First-principles data

crystal & symmetry & case & theory & calculated smallest direct gap [eV] & experiment \\
\hline
KScPBr & R3m & - & DFT (PBEsol) & 2.099 & - \\
ordered Mg$_{0.5}$Zn$_{0.5}$O & P$\bar{4}$m2, #115 & -3% biaxial strain in (001), no Poisson relaxation & PBEsol0 & 4.633 & Mg0.5Zn0.5O (alloy, P63mc): band gap 4.5 eV (film) \\
SrPbZrTiO$_6$ & F$\bar{4}$3m, #216 & (001) in-plane biaxial strain of +1.2% & DFT (PBE) & 2.404 & - \\
CdSnO$_3$ (cadmium metastannate) & C2/m, #12 & (010) in-plane biaxial strain of +2% & HSE06@PBE & 1.910 & unstrained CdSnO3 (Pnma): band gap 3.0 eV (powder) \\
YSc2GaN4 & P1 & - & DFT-LDA & 0.528 & - \\
MgCd$_2$ZnO$_4$ & P3m1, #156 & - & r2SCAN+D4 & 0.761 & - \\
rhombohedral GeMgO$_{6}$Ti$_{2}$ & R3 & - & B3LYP & 3.494 & - \\
ordered Si$_{0.5}$Ge$_{0.5}$ & R3, #146 & - & GFN1-xTB (tight binding) & 0.702 & - \\
BeCd3S2Se2 & P3m1 & +0.5% biaxial strain in the (11-20) plane & GLLB-SC & 1.928 & - \\
Bi$_2$In$_2$As$_3$Br$_3$ & - & sheet & HSE06@PBE & 1.151 & - \\
PbMg$_5$S$_3$Se$_3$ & Cm, #8 & under an applied pressure of 8 GPa & GW (G0W0@PBE) & 2.920 & - \\
MgScSe$_2$I & I$\bar{4}$m2, #119 & - & hybrid DFT (HSE06) & 2.772 & - \\